Computed values

PBE run on AgI (space group F-43m), -1.5% biaxial strain in the (001) plane finished: average volume per atom = 36.1 A^3/atom [lab value: unstrained AgI (F-43m): volume = 34.31 Å³/atom (diffraction)]
MACE-MPA-0 (machine-learned potential) run on rhombohedral GaInO₆Sc₂ (space group R3̄), R-3 order with 100% unlike pairs finished: modulus of rigidity (Hill average) = 68.95 GPa, VRH-averaged elastic modulus E = 182.1 GPa, ω_max(Γ) of the simulation cell = 652.5 cm⁻¹, ΔE relative to the R3 configuration = 8.843 meV atom⁻¹, Poisson's ratio (Hill) = 0.321, polycrystalline longitudinal sound velocity = 7.087 km/s
PBE run on rhombohedral Ga₃O₆Sc (space group R3) finished: directionally averaged hole effective mass (harmonic mean) = 1.956 m_e, modulus of rigidity (Hill average) = 78.21 GPa, VRH-averaged elastic modulus E = 205.9 GPa, C11 = 325.4 GPa, C12 = 157.2 GPa
LDA run on orthorhombic BaO₆SrZr₂ (space group Amm2), +1.2% uniaxial strain along [001] finished: calculated smallest direct gap = 3.392 eV